First-principles data

According to DFT-PBE, an As dopant on a S site in a sheet of TiSnSSe₃ (substituted fraction x = 1/6) has a work function of 5.34 eV.
At the DFT-PBEsol level, a (110)-oriented fcc elemental ruthenium surface (t_film = 8.0 Å) shows a work function of 4.38 eV. As measured, Ru (P63/mmc) has a work function of 4.6 eV (polycrystal).
At the DFT-PBE level, the (0001) surface of Pd3Zn (space group P63/mmc) (6.8 Å film) shows a work function of 4.94 eV.
At the DFT-PBEsol level, the (11-20) surface of millerite (NiS) (space group R3m) (14.1 Å film) shows a work function of 5.26 eV.
According to DFT-PBE, the (11-20) surface of Nb2CN (space group P3m1) (9.8 Å film) has a work function of 3.88 eV.
According to DFT (LDA), the (010) surface of TiTaGe2 (space group Amm2) (6.0 Å film) has a work function of 4.08 eV.
According to DFT-r2SCAN, a (101̄0)-oriented Hf₂ZrCN₂ surface (space group P3̄m1, #164) (t_film = 8.4 Å) has a work function of 3.88 eV.
According to PW91, a (110)-oriented bcc elemental tantalum surface (t_film = 7.0 Å) has a work function of 4.80 eV. In the lab, it shows a work function of 4.73 eV (bcc, single crystal, (110) face).
According to DFT-PBEsol, a (0001)-oriented Pt₂Sn₃ surface (space group P6₃/mmc, #194) (t_film = 13.0 Å) has a work function of 3.94 eV.
According to DFT-PBEsol, a (001)-oriented rock-salt hafnium(IV) carbide surface (space group Fm3̄m, #225) (t_film = 9.3 Å) has a work function of 4.10 eV. In experiments on HfC (Fm-3m), the work function is 4.63 eV.
At the DFT-PBE level, a (101̄0)-oriented VMoN₂ surface (space group P3̄m1, #164) (t_film = 4.8 Å) shows a work function of 4.58 eV.
At the DFT-PBEsol level, a (101̄0)-oriented SrAs surface (space group P6̄2m, #189) (t_film = 21.4 Å) shows a work function of 2.69 eV.
At the PBE+D3(BJ) level, a Ge dopant on an Al site in a sheet of AlPN₂ (dopant: Ge, 25%) (remark: doubtful) shows a work function of 4.37 eV.
At the DFT-PBEsol level, a (100)-oriented MnP-type nickel monogermanide surface (t_film = 13.3 Å) shows a work function of 4.69 eV.
At the DFT-PBE level, a 2D sheet of ordered Ta₀.₅Nb₀.₅SSe (space group C2/m, #12) (2-layer stack) shows a work function of 5.00 eV.
According to DFT-PBEsol, a (112̄0)-oriented TaWN₂ surface (space group P3m1, #156) (t_film = 9.2 Å) has a work function of 3.66 eV.
According to r2SCAN+rVV10, the (100) surface of B19 MoIr (space group Pmma) (11.1 Å film) has a work function of 4.92 eV.
At the DFT-PBE level, a (110)-oriented B2 GaCo surface (space group Pm3̄m, #221) (t_film = 12.2 Å) shows a work function of 4.82 eV.
According to DFT-PBEsol, the (100) surface of Ag2InN2I (space group I-4m2) (8.5 Å film) has a work function of 5.07 eV.
According to PW91, a (110)-oriented TiRuNiGa surface (space group P4mm, #99) (t_film = 8.7 Å) has a work function of 4.31 eV.
According to DFT-r2SCAN, a (101̄0)-oriented AuCuSb₂ surface (space group P3̄m1, #164) (t_film = 7.4 Å) has a work function of 4.40 eV.
At the DFT-PBEsol level, a (001)-oriented Ta₃GeSi₅ surface (space group C2, #5) (t_film = 19.8 Å) shows a work function of 4.29 eV.
At the DFT-PBE level, a (100)-oriented film of hafnium(IV) oxide (approximately 7 Å thick, with S on the outermost O sites) shows a work function of 4.13 eV.
According to DFT-PBE, a (010)-oriented NiCuAl surface (space group Imm2, #44) (t_film = 8.3 Å) has a work function of 4.31 eV.